## tetragonal GeIn$_{2}$S$_{2}$Te$_{2}$ (I$\bar{4}$m2, #119), at the lattice parameters of GeAs$_{2}$S$_{2}$Te$_{2}$
DFT-r2SCAN results
mean density of states in a window of roughly ±0.2 eV centred on E$_{F}$: 0.258 states/eV per atom

## tetragonal ZrTiSe$_{4}$ (P$\bar{4}$m2, #115)
DFT (LDA) results
E$_{f}$: -0.95 eV atom⁻¹

## La3Zn (Pm-3m)
DFT-PBEsol results
remark: without LO-TO splitting
highest optical phonon frequency at Γ: 88 1/cm

## orthorhombic dicesium trisulfide (Cmc2$_{1}$, #36)
DFT-HSE06 results
calculated band gap E$_{g}$: 2.39 eV

## NaLaTi2O6 (P4/mmm)
SevenNet-l3i5 (machine-learned potential) results
Hill shear modulus: 86.33 GPa
polycrystalline Young's modulus (Hill): 222.4 GPa
elastic stiffness c11: 300.2 GPa
elastic stiffness c12: 91.95 GPa
elastic stiffness c13: 122.1 GPa
elastic stiffness c33: 304.6 GPa

## tetragonal aluminum tantalate (P$\bar{4}$m2, #115)
SevenNet-l3i5+D3(BJ) (machine-learned potential) results
V/N: 9.9 Å³ per atom
lab value: AlTaO4 (C2/m): volume 11.73 Å³/atom (diffraction)

## aluminum nitride, nanosheet
DFT (LDA) results
ionisation energy: 5.63 eV

## Cu2InGaO4 (P-3m1)
HSE06+D3(BJ) results
calculated band gap E$_{g}$: 1.87 eV

## rhombohedral Li$_{2}$TaNbO$_{6}$ (R3, #146), biaxially strained by +2.4% in the (0001) plane
DFT-PBE results
a-axis lattice constant: 5.313 angstrom
c-axis lattice parameter: 13.79 angstrom
density ρ: 5.672 g/cm³
mean nearest-neighbor separation: 1.962 angstrom
shortest Ta–X distance (X in the first shell): 1.917 angstrom
longest Ta–neighbour distance in the first coordination sphere: 2.122 angstrom

## rhombohedral Li$_{2}$Zn$_{2}$PAs (R3m, #160), biaxially strained by +2.4% in the (0001) plane
DFT-PBE results
a-axis lattice constant: 4.246 angstrom
c-axis lattice parameter: 20.11 angstrom
density ρ: 3.976 g/cm³
mean nearest-neighbor separation: 2.522 angstrom
shortest Zn–X distance (X in the first shell): 2.465 angstrom
longest Zn–neighbour distance in the first coordination sphere: 2.989 angstrom

## tetragonal PbSrTa$_{2}$O$_{6}$ (P4/mmm, #123), at the lattice parameters of BaSrTa$_{2}$O$_{6}$
DFT-PBEsol results
mean density of states in a window of roughly ±0.2 eV centred on E$_{F}$: 0.372 states/eV per atom

## tetragonal Ca$_{2}$HfMnBi$_{4}$ (P$\bar{4}$m2, #115)
PET-OMat-S (machine-learned potential) results
V/N: 28.3 Å³ per atom

## L10 iron platinum
DFT-PBEsol results
V/N: 13.4 Å³ per atom
lab value: volume 13.80 Å³/atom (diffraction)

## cubic WMoO$_{6}$ (Fm$\bar{3}$m, #225), biaxially strained by +2.4% in the (001) plane
DFT-PBE results
strain energy per atom: 23.02 meV atom⁻¹
average in-plane stress (tensile positive): 11.82 GPa

## WMoSe$_{4}$, nanosheet
LAK results
ionisation energy: 5.34 eV

## PtCoNi2Ge2Si2 (Pm), -1.5% biaxial strain in the (010) plane
DFT-PBEsol results
mean density of states in a window of roughly ±0.2 eV centred on E$_{F}$: 0.302 states/eV per atom
strain energy per atom: 3.478 meV atom⁻¹
average in-plane stress (tensile positive): -2.857 GPa

## Ga5PAs4 (R3m)
TPSS results
remark: doubtful: it includes the strain energy of another functional's geometry
E$_{f}$: -0.35 eV atom⁻¹

## orthorhombic In$_{3}$Ga$_{2}$AlP$_{6}$ (C222, #21)
DFT-PBEsol results
directional harmonic mean hole mass ⟨1/m$_{h}$*⟩⁻¹: 0.192 mₑ
Hill shear modulus: 39.51 GPa
polycrystalline Young's modulus (Hill): 100.9 GPa
Poisson's ratio from the Hill-averaged bulk and shear moduli: 0.277
H$_{V}$ (empirical estimate): 5.966 GPa

## cubic PtPd (Pm$\bar{3}$m, #221)
revPBE results
V/N: 15.8 Å³ per atom

## rhombohedral In$_{3}$Ga$_{2}$AsSb$_{4}$ (R3m, #160), biaxially strained by -2.4% in the (0001) plane
DFT-PBEsol results
strain energy per atom: 11.07 meV atom⁻¹
average in-plane stress (tensile positive): -2.398 GPa

## tetragonal zirconium germanate (I$\bar{4}$m2, #119), at 6 GPa
DFT-PBE results
directional harmonic mean hole mass ⟨1/m$_{h}$*⟩⁻¹: 4.589 mₑ

## cubic Cd$_{4}$Te$_{3}$Se (P$\bar{4}$3m, #215), biaxially strained by +1.5% in the (111) plane
DFT (LDA) results
a-axis lattice constant: 6.360 angstrom
density ρ: 5.887 g/cm³
mean nearest-neighbor separation: 2.702 angstrom
shortest Se–X distance (X in the first shell): 2.652 angstrom
longest Se–neighbour distance in the first coordination sphere: 2.660 angstrom
strain along the (111) plane normal: -1.323 %

## orthorhombic TiTaNbAl$_{9}$ (Fmm2, #42), under +1.5% shear between [001] and [010]
DFT-r2SCAN results
mean nearest-neighbor separation: 2.697 angstrom
shortest Ta–X distance (X in the first shell): 2.707 angstrom
longest Ta–neighbour distance in the first coordination sphere: 2.891 angstrom

## orthorhombic PbSnSSe (Pmm2, #25), biaxially strained by -2.25% in the (001) plane
DFT-PBE results
V/N: 27.4 Å³ per atom